Computed values

SnNaAs in P3m1 by DFT-PBEsol (remark: without LO-TO splitting) -> highest zone-center phonon 218 cm⁻¹
Hf2TiS3Se3 in R3 by r²SCAN+rVV10 (remark: without LO-TO splitting) -> highest zone-center phonon 321 cm⁻¹
Nb8Ga in Fmmm by DFT-r2SCAN (remark: without LO-TO splitting) -> highest zone-center phonon 212 cm⁻¹
La2AgSi in Fm-3m by DFT (LDA) (remark: without LO-TO splitting) -> highest zone-center phonon 194 cm⁻¹
Al3MgO in Pm-3m by DFT (LDA) (remark: without LO-TO splitting) -> highest zone-center phonon 247 cm⁻¹
ZnNiPdLa in R3m by SevenNet-l3i5 (machine-learned potential) (remark: without LO-TO splitting) -> highest zone-center phonon 222 cm⁻¹
LiZn2ScSe4 in I-42m by DFT-HSE06 (remark: without LO-TO splitting) -> highest zone-center phonon 342 cm⁻¹
ZnCdMgS3 in R3m by SevenNet-l3i5+D3(BJ) (machine-learned potential) (remark: without LO-TO splitting) -> highest zone-center phonon 361 cm⁻¹
Mo2NbTa3 in P4/mmm by SevenNet-0 (machine-learned potential) (remark: without LO-TO splitting) -> highest zone-center phonon 157 cm⁻¹
TlMgO6I in P312, pressurized to 8 GPa by MACE-MPA-0 (machine-learned potential) (remark: without LO-TO splitting) -> highest zone-center phonon 678 cm⁻¹
PbRhRuO6 in P312, pressurized to 8 GPa by DFT-PBEsol (remark: doubtful; without LO-TO splitting) -> highest zone-center phonon 629 cm⁻¹
Li2BaAsP in I4mm by DFT-PBEsol (remark: without LO-TO splitting) -> highest zone-center phonon 385 cm⁻¹
ZnAg2Cu2 in I4/mmm, in the Pd2Ag2Zn lattice by PET-OMat-S (machine-learned potential) (remark: without LO-TO splitting) -> highest zone-center phonon 166 cm⁻¹
Zn3STe2 in P3m1 by PET-OMat-S (machine-learned potential) (remark: without LO-TO splitting) -> highest zone-center phonon 284 cm⁻¹
SnNi6Ta in P4/mmm by DFT-PBEsol (remark: without LO-TO splitting) -> highest zone-center phonon 262 cm⁻¹
Ga2InBP4 in R3m, (0001) biaxial strain, ε_∥ = +1%, ε_⊥ = 0 by DFT-PBEsol (remark: without LO-TO splitting) -> highest zone-center phonon 703 cm⁻¹
InNi2Au3 in P-6m2 by PET-OMat-S (machine-learned potential) (remark: without LO-TO splitting) -> highest zone-center phonon 234 cm⁻¹
Ni4W in I4/m, -1% uniaxial strain parallel to [100] by DFT-r2SCAN (remark: without LO-TO splitting) -> highest zone-center phonon 272 cm⁻¹
RhTa in Pmma, in the MoRh lattice by DFT-PBEsol (remark: without LO-TO splitting) -> highest zone-center phonon 254 cm⁻¹
Au3SF2 in Immm by vdW-DF2 (remark: without LO-TO splitting) -> highest zone-center phonon 234 cm⁻¹
rubidium hexachlorostannate(IV) (Rb2SnCl6) in R-3 by DFT-r2SCAN (remark: without LO-TO splitting) -> highest zone-center phonon 308 cm⁻¹; vs experimental value: Rb2SnCl6 (Fm-3m): highest zone-centre phonon 318.2 cm⁻¹ (single crystal, 295 K, Raman)
diphosphorus triselenide (P2Se3) in P-3m1, in the As2Se3 lattice by r²SCAN+D3(BJ) (remark: without LO-TO splitting) -> highest zone-center phonon 336 cm⁻¹
NbSrNO2 in I4cm, +0.5% uniaxial strain parallel to [110] by DFT-r2SCAN (remark: without LO-TO splitting) -> highest zone-center phonon 928 cm⁻¹
B5AlP4As2 in P3m1 by DFT-PBEsol (remark: without LO-TO splitting) -> highest zone-center phonon 856 cm⁻¹